r²SCAN gives trigonal In3AlN3As (P3m1, No. 156) a unit-cell edge length a of 3.646 Å, a cell length c of 11.88 Å, a mass density of 5.932 g/cm³ and a mean NN distance of 2.120 Å.
r2SCAN+D3(BJ) gives Sc4Se3SCl4 (Fmm2) (-1% biaxial strain in the (001) plane) a unit-cell edge length a of 7.368 Å, a b-axis lattice constant of 10.46 Å, a cell length c of 14.85 Å, a mass density of 3.428 g/cm³, a mean NN distance of 2.539 Å and a minimum distance from S to its nearest neighbors of 2.574 Å.
r²SCAN predicts that Sc2GaAl (Pmma) has a unit-cell edge length a of 4.735 Å, a b-axis lattice constant of 3.368 Å, a cell length c of 9.479 Å, a mass density of 4.099 g/cm³ and a mean NN distance of 2.880 Å.
r²SCAN gives tetragonal TaMoVCrC2 (P4mm, No. 99) a unit-cell edge length a of 3.102 Å, a cell length c of 7.135 Å, a mass density of 9.769 g/cm³, a mean NN distance of 2.023 Å, a minimum distance from Ta to its nearest neighbors of 2.151 Å and a longest Ta–neighbour distance in the first coordination sphere of 2.193 Å.
r²SCAN predicts that cubic HfFe5 (F-43m, No. 216) (5 GPa) has a unit-cell edge length a of 6.776 Å, a mass density of 9.774 g/cm³, a mean NN distance of 2.527 Å, a minimum distance from Hf to its nearest neighbors of 2.810 Å, a longest Hf–neighbour distance in the first coordination sphere of 2.934 Å and a volumetric strain of -2.713 %.
r²SCAN predicts that rhombohedral Pd2CuSn4 (R-3m, No. 166) (under biaxial strain of +1.6% in the (10-10) plane) has a unit-cell edge length a of 4.260 Å, a cell length c of 27.65 Å, a mass density of 8.465 g/cm³, a mean NN distance of 2.687 Å, a minimum distance from Cu to its nearest neighbors of 2.629 Å and a longest Cu–neighbour distance in the first coordination sphere of 2.788 Å.
r²SCAN predicts that Rh2NiAl3 (P4/mmm) has a unit-cell edge length a of 2.963 Å, a cell length c of 8.709 Å, a mass density of 7.500 g/cm³ and a mean NN distance of 2.537 Å.
GGA-PBEsol predicts that rhombohedral Au2InSnSb2 (R3m, No. 160) has a unit-cell edge length a of 4.685 Å, a cell length c of 23.63 Å, a mass density of 9.662 g/cm³ and a mean NN distance of 2.871 Å.
r²SCAN predicts that rhombohedral InGa2B2P5 (R3m, No. 160) (1.5 GPa) has a unit-cell edge length a of 3.637 Å, a cell length c of 45.73 Å, a mass density of 4.097 g/cm³ and a mean NN distance of 2.142 Å.
r²SCAN predicts that CrMo2Ir6Zn3 (Cmmm) has a unit-cell edge length a of 3.948 Å, a b-axis lattice constant of 11.85 Å, a cell length c of 7.146 Å, a mass density of 15.83 g/cm³ and a mean NN distance of 2.633 Å.
r²SCAN gives HfAuCu4 (F-43m) a unit-cell edge length a of 6.889 Å, a mass density of 12.79 g/cm³, a mean NN distance of 2.573 Å, a minimum distance from Au to its nearest neighbors of 2.856 Å and a longest Au–neighbour distance in the first coordination sphere of 2.983 Å.
GGA-PBEsol gives CsNdO2 (R-3m) a unit-cell edge length a of 3.610 Å, a cell length c of 20.36 Å, a mass density of 6.703 g/cm³, a mean NN distance of 2.549 Å, a minimum distance from O to its nearest neighbors of 2.375 Å and a longest O–neighbour distance in the first coordination sphere of 2.375 Å. Experimentally, CsNdO2 (β-RbScO2 type, P-6m2) has a density of 6.28 g/cm³ (powder).
r²SCAN predicts that MnPtO3 (R-3) has a unit-cell edge length a of 5.274 Å, a cell length c of 14.12 Å, a mass density of 8.732 g/cm³ and a mean NN distance of 2.032 Å.
r²SCAN predicts that tetragonal CuAsO4 (I-4, No. 82) has a unit-cell edge length a of 5.635 Å, a cell length c of 4.841 Å, a mass density of 4.373 g/cm³ and a mean NN distance of 1.730 Å.
r²SCAN gives tetragonal PtPd (I4_1/amd, No. 141) a unit-cell edge length a of 3.939 Å, a cell length c of 7.765 Å, a mass density of 16.62 g/cm³ and a mean NN distance of 2.765 Å.
HSE predicts that rhombohedral VFe4AlSi2 (R-3m, No. 166) has a unit-cell edge length a of 3.899 Å, a cell length c of 19.15 Å, a mass density of 7.065 g/cm³, a mean NN distance of 2.372 Å, a minimum distance from V to its nearest neighbors of 2.364 Å and a longest V–neighbour distance in the first coordination sphere of 2.376 Å.
HSE predicts that tetragonal InGa3P2Sb2 (P-4m2, No. 115) (under biaxial strain of -2% in the (001) plane) has a unit-cell edge length a of 4.096 Å, a cell length c of 12.04 Å, a mass density of 5.176 g/cm³, a mean NN distance of 2.503 Å, a minimum distance from P to its nearest neighbors of 2.421 Å and a longest P–neighbour distance in the first coordination sphere of 2.549 Å.
r²SCAN predicts that L10 AuCu (P4/mmm, No. 123) has a unit-cell edge length a of 2.808 Å, a cell length c of 3.687 Å, a mass density of 14.88 g/cm³ and a mean NN distance of 2.709 Å. Experiment gives it a = 2.8, c = 3.67 Å (X-ray diffraction). Experiment gives AuCu (tetra-auricupride, P4/mmm) a density of 15.03 g/cm³.
r²SCAN gives cubic Cs2NaIrCl6 (Fm-3m, No. 225) a unit-cell edge length a of 10.31 Å, a mass density of 4.200 g/cm³, a mean NN distance of 2.668 Å, a minimum distance from Cs to its nearest neighbors of 3.652 Å and a longest Cs–neighbour distance in the first coordination sphere of 3.652 Å.
r²SCAN predicts that rhombohedral Sr3Bi2 (R-3, No. 148) has a unit-cell edge length a of 9.934 Å, a cell length c of 21.31 Å, a mass density of 5.588 g/cm³ and a mean NN distance of 3.360 Å.
HSE06+D3 predicts that orthorhombic SiH3I (Pmn2_1, No. 31) (1.5 GPa) has a unit-cell edge length a of 6.840 Å, a b-axis lattice constant of 5.928 Å, a cell length c of 4.310 Å, a mass density of 3.003 g/cm³, a mean NN distance of 1.667 Å and a minimum distance from H to its nearest neighbors of 1.475 Å.
r²SCAN predicts that monoclinic Ba2N2H (C2/c, No. 15) (under biaxial strain of +1% in the (001) plane) has a unit-cell edge length a of 14.32 Å, a b-axis lattice constant of 4.293 Å, a cell length c of 7.041 Å, a mass density of 4.788 g/cm³, a mean NN distance of 2.124 Å and a minimum distance from N to its nearest neighbors of 1.280 Å.
r²SCAN gives scheelite-type BaWO4 a unit-cell edge length a of 5.644 Å, a cell length c of 12.68 Å, a mass density of 6.332 g/cm³, a mean NN distance of 1.944 Å, a minimum distance from W to its nearest neighbors of 1.784 Å and a longest W–neighbour distance in the first coordination sphere of 1.784 Å. In the lab, BaWO4 (I41/a) shows a = 5.65, c = 12.725 Å (tetragonal) and a density of 6.4 g/cm³ (tetragonal).
rVV10 predicts that monoclinic SnPb3F4Br4 (Cm, No. 8) (uniaxially strained by +0.8% along [010]) has a unit-cell edge length a of 12.23 Å, a b-axis lattice constant of 9.086 Å, a cell length c of 6.559 Å, a mass density of 5.836 g/cm³, a mean NN distance of 2.587 Å and a minimum distance from Sn to its nearest neighbors of 2.208 Å.